We ran DFT-r2SCAN on Fe4Pt5Ni in No. 123 (at 6 gigapascals) and found that its computed band gap E_g is 0.00 eV.
We ran PET-OMAD-S (machine-learned potential) on TaSn2 in P6222 and found that its mean atomic volume is 20.1 A^3/atom. When TaSn2 (Fddd) is measured, the volume is 22.04 Å³/atom (diffraction).
When Zr3MoCN3 in No. 123 is calculated with DFT-r2SCAN, the D_calc is 7.492 g/cc, the mean nearest-neighbour distance is 2.239 Å, the lattice parameter a is 4.580 Å, the lattice parameter c is 4.477 Å and the mean Mo-site bond distance (CN = 6) is 2.273 Å.
We ran rVV10 on Nb2Se in No. 129 (biaxial ε_∥ = +2%, (001) plane) and found that its mean atomic volume is 20.3 A^3/atom. When unstrained Nb2Se (C2/m) is measured, the volume is 18.51 Å³/atom (diffraction).